Calculated properties

PbSrZr2O6 in Amm2, no. 38; HSE06@PBE; theoretical energy band gap: 5.04 eV
3R-MoSSe in R3m, no. 160; LDA; theoretical energy band gap: 0.63 eV [experimental value: MoSSe (P3m1): optical gap 1.68 eV (film, 1 layer, photoluminescence)]